Zn3CdTe4 [#215] / PET-MAD-S 1.6 (machine-learned potential) / mixing enthalpy with respect to F-43m ZnTe and F-43m CdTe: 10.30 meV per atom
YScGaN3 [#156], Pb substitutional on Ga (PbGa), 1 out of 4 / DFT (PBE) (remark: doubtful: it includes the strain energy of another functional's geometry) / ΔE_sub: 3.19 eV
monoclinic disilver carbonate / DFT (PBEsol) / average volume per atom: 12.3 Å^3/atom [observed: volume 12.57 Å³/atom (diffraction)]
YSi2 [P6/mmm], (11-20) surface, 8.1 Å film / DFT (PBEsol) (remark: doubtful) / density of states within about 0.2 eV of the Fermi energy: 0.289 states/eV per atom
Ti2HfCN2 [Imm2], neutral N vacancy (site 2 of 2), 30-atom cell / DFT (PBEsol) / density of states within about 0.4 eV of the Fermi energy: 0.342 states/eV per atom
NiAl2 [#71], (001) facet, film thickness 16.0 Å / DFT (r2SCAN) / electron work function: 4.14 eV
MnP-type nickel monosilicide [#62], (100) facet, film thickness 5.1 Å / SevenNet-l3i5 (machine-learned potential) / surface energy: 2.00 J m-2
BiSb3Te4Se2, neutral Sb vacancy (next to 3 Se and 3 Te) in a sheet, 20-atom cell / DFT (PBEsol) (remark: doubtful) / total spin moment m_s of the cell: 0.000 Bohr magnetons / max. atomic spin moment m_s: 0.000 Bohr magnetons
metallic silver, thin (11-20)-oriented layer, ≈7 Å thick, Ag → Cu substitution at the outermost Ag sites / DFT (PBEsol) / electron work function: 4.44 eV
NbVC [P3m1] / DFT-LDA (remark: doubtful: the average over energy may be far from the value at the Fermi level itself, and can even change the other way) / density of states within about 0.4 eV of the Fermi energy: 0.643 states/eV per atom
boehmite (HAlO2) [#36] / PBE+D3(BJ) / average volume per atom: 8.0 Å^3/atom [observed: volume 8.16 Å³/atom (diffraction)]
TiMo2Co2Si3 [Cmcm] / DFT (r2SCAN) / density of states within about 0.4 eV of the Fermi energy: 0.429 states/eV per atom
Cs2FI [P4/mbm], (100) surface, 8.7 Å film / DFT (PBEsol) / calculated minimum direct band gap: 2.655 eV
Si2SnGe [#115] / PET-OMat-S (machine-learned potential) / average volume per atom: 24.9 Å^3/atom
Ba2TeS5 [#35] / DFT (PBEsol) (remark: doubtful: the cell and its end members may not have kept one structure) / mixing enthalpy with respect to P-421m BaTe3 and P-421m BaS3: -15.16 meV per atom
Ti2SiGeO8 [Immm], Ta substituting for Ti, 1 in 6 / DFT (PBEsol) (remark: doubtful) / total spin moment m_s of the cell: 0.434 Bohr magnetons / max. atomic spin moment m_s: 0.088 Bohr magnetons